At the r2SCAN level, the 151Eu Mössbauer spectrum of EuRh6Si4 (space group P-6m2) shows a δIS (Eu, rel. to EuF₃) of -5.4 mm/s, a europium nuclear quadrupole coupling e²Qq of -8.20 mm/s, an electric field gradient Vzz at Eu of -6.53 ×10²¹ V/m² and an asymmetry parameter of the electric field gradient at Eu of 0.00.
At the r2SCAN+rVV10 level, Cs2MgCdP2 (space group P-4m2) shows an average volume per atom of 29 A^3/atom.
At the r2SCAN+U level, CoPO4 (space group Pna21) shows a bulk-to-shear modulus ratio of 1.11, a vl of 3.41 km/s, a vt of 2.18 km/s, an average acoustic velocity of 2.40 km/s, a Debye temperature θD of 292 K and a theoretical minimum κL of 0.72 W m-1 K-1.
According to r2SCAN+rVV10 shifted to the HSE06 gap, NaCsS (space group #129) has a refractive index at 589 nm (E ⊥ c) of 1.97 and a refractive index at 589 nm for light polarized along c of 1.99.
According to r2SCAN, Au₇Pd₄ (space group #2) has a n(Pd 4d) per atom summed over filled states of 9.4, a palladium 4d band centre (filled states only, Fermi level at zero) of -2.08 eV, a n(Au 5d) per atom summed over filled states of 9.7 and a gold 5d band centre (filled states only, Fermi level at zero) of -4.07 eV.
According to r2SCAN+rVV10, SnGe₃Te₄ (space group #160) has a band gap pressure coefficient of -94.5 meV/GPa, a theoretical slope of Eg versus the natural logarithm of volume of 3.00 eV, a theoretical dE_g^dir/d ln V of 3.00 eV and a K of 31.8 GPa. Measurements on SnGe3Te4 (alloy, R3m) find a bulk modulus of 34 GPa (resonant ultrasound spectroscopy at room temperature).
According to r2SCAN+rVV10, RbKPoSe4 (space group Cm) has an electric field gradient Vzz at Rb of -2.36 ×10²¹ V/m², an asymmetry parameter of the electric field gradient at Rb of 0.77, a magnitude of the Rb quadrupole coupling constant of 7.63 MHz, a maximum rubidium nuclear quadrupole resonance (NQR) frequency of 4.17 MHz, an electric field gradient Vzz at K of -0.84 ×10²¹ V/m² and an asymmetry parameter of the electric field gradient at K of 0.71.
At the r2SCAN shifted to the HSE06 gap level, Au₅Bi₂F₂₁ (space group #2) shows a n(0) of 1.77, an ε∞ of 3.12, a real part of the complex refractive index at 589 nm of 1.81, a birefringence in the long-wavelength limit of 0.091, a birefringence (λ = 589 nm) of 0.101 and a constringence of 24.